First-principles data

[DFT-r2SCAN] GeO4Sr2 (space group No. 139): magnetization M = 0.00 Bohr magnetons per atom
[DFT-r2SCAN] AuF7SnSr (space group No. 1): highest magnetic moment on any atom = 0.08 Bohr magnetons, saturation magnetisation μ_0M_s = 0.00 T, absolute value of the spin polarization at E_F = 30 %
[DFT-r2SCAN] ZrW (space group R-3m): D_calc = 11.72 g cm⁻³, ΔE vs. competing phases = 149 meV per atom, cohesive energy = 6.78 eV/atom, Fermi-level density of states = 0.96 per eV per atom
[r²SCAN+rVV10] Bi2Se5Si (space group No. 14): D_calc = 5.92 g cm⁻³, ΔE vs. competing phases = 10 meV per atom, cohesive energy = 3.38 eV/atom
[DFT-HSE06] Li2Tc4O9 (space group P-3c1): theoretical smallest direct gap = 2.83 eV
[r²SCAN+U] Cr2HoO5 (space group No. 63) (remark: 4f moments left out; the magnetic order is undecided): highest magnetic moment on any atom = 2.09 Bohr magnetons, saturation magnetisation μ_0M_s = 0.59 T, absolute value of the spin polarization at E_F = 100 %, energy advantage of parallel spin alignment over the best alternative arrangement = 0.0 meV per magnetic atom
[DFT-r2SCAN] Ge3LuNi (space group No. 65): D_calc = 8.63 g cm⁻³, ΔE vs. competing phases = 3 meV per atom, cohesive energy = 4.64 eV/atom, Fermi-level density of states = 0.25 per eV per atom
[DFT-HSE06] AgF10H2Na3O2Sn2 (space group No. 1): theoretical smallest direct gap = 4.23 eV, theoretical band-gap energy (incl. SOC) = 4.00 eV
[DFT-r2SCAN] HoSnTi3 (space group No. 51) (remark: 4f moments left out): highest magnetic moment on any atom = 0.42 Bohr magnetons, saturation magnetisation μ_0M_s = 0.07 T, absolute value of the spin polarization at E_F = 35 %, energy advantage of parallel spin alignment over the best alternative arrangement = 10 meV per magnetic atom
[r²SCAN+U] CaCr2O4 (space group No. 12): highest magnetic moment on any atom = 2.42 Bohr magnetons, saturation magnetisation μ_0M_s = 0.00 T, energy advantage of parallel spin alignment over the best alternative arrangement = -44 meV per magnetic atom; vs lab value: CaCr2O4 (Pnma): ordered moment 2.88 μB (for Cr, 1.5 K, neutron powder diffraction)
[DFT-HSE06] Cu2MgGeSe4 (space group Pmn21): theoretical band gap = 1.37 eV
[DFT-r2SCAN] KMnO2 (space group No. 122): B_0 = 65 GPa
[r²SCAN+rVV10] BiCu3S4Sn (space group No. 1): atomic volume = 20.8 Å³/atom
[DFT-r2SCAN] Cu5Ir3 (space group No. 166): formation energy per atom = 0.10 eV/atom
[r²SCAN+rVV10] Cu3AlP2 (space group P3m1): atomic volume = 15.3 Å³/atom
[r²SCAN+rVV10] N4SiSnZn2 (space group No. 82): formation energy per atom = -0.56 eV/atom
[DFT-r2SCAN] K4LiN3Sn2 (space group No. 139): highest magnetic moment on any atom = 0.29 Bohr magnetons, saturation magnetisation μ_0M_s = 0.00 T, absolute value of the spin polarization at E_F = 0.00 %, energy advantage of parallel spin alignment over the best alternative arrangement = -8 meV per magnetic atom
[r²SCAN+rVV10] CsInPo2 (space group No. 140): B_0 = 18 GPa
[DFT-r2SCAN] HfTaOs4Al2 (space group P4/mmm), (112) surface: WF = 4.70 eV
[DFT-r2SCAN] Cu4Ti3S6 (space group P21/m), (100) surface: WF = 4.82 eV
[DFT-r2SCAN] W3OsC4 (space group P-6m2): magnetization M = 0.00 Bohr magnetons per atom
[DFT-r2SCAN] BScW4 (space group No. 63): formation energy per atom = -0.17 eV/atom
[DFT-r2SCAN] CGaTi3 (space group No. 63): atomic volume = 14.1 Å³/atom
[DFT-r2SCAN] B2In3Ir12Ta (space group No. 160): atomic volume = 14.5 Å³/atom
[DD-r²SCANH with spin-orbit coupling] O7Si2Tl6 (space group No. 147): theoretical band gap = 2.83 eV
[DFT-r2SCAN] Mn4Ni3CuAs4 (space group P-43m): highest magnetic moment on any atom = 3.86 Bohr magnetons, saturation magnetisation μ_0M_s = 1.09 T, absolute value of the spin polarization at E_F = 92 %, energy advantage of parallel spin alignment over the best alternative arrangement = 157 meV per magnetic atom
[DFT-HSE06] CsK4BaMg8Ga8(NO)F48·2H2O (space group No. 1): theoretical smallest direct gap = 2.72 eV, theoretical band-gap energy (incl. SOC) = 2.72 eV
[r²SCAN0] O2Si (space group No. 230): magnetization M = 0.00 Bohr magnetons per atom
[rev-vdW-DF2] S (space group No. 148): formation energy per atom = 0.01 eV/atom; vs lab value: S (β (monoclinic), P21/c): formation enthalpy 0.3 kJ/mol, or 0.0031 eV/atom
[DFT-PBEsol] MoCo (space group P21/m), (11-1) surface: E_surf = 3.05 J/m2
[DFT-r2SCAN] F10NiSc2 (space group No. 12): formation energy per atom = -3.23 eV/atom
[DFT-r2SCAN] BaTi2Sb2 (space group I4/mmm), (001) surface: E_surf = 0.58 J/m2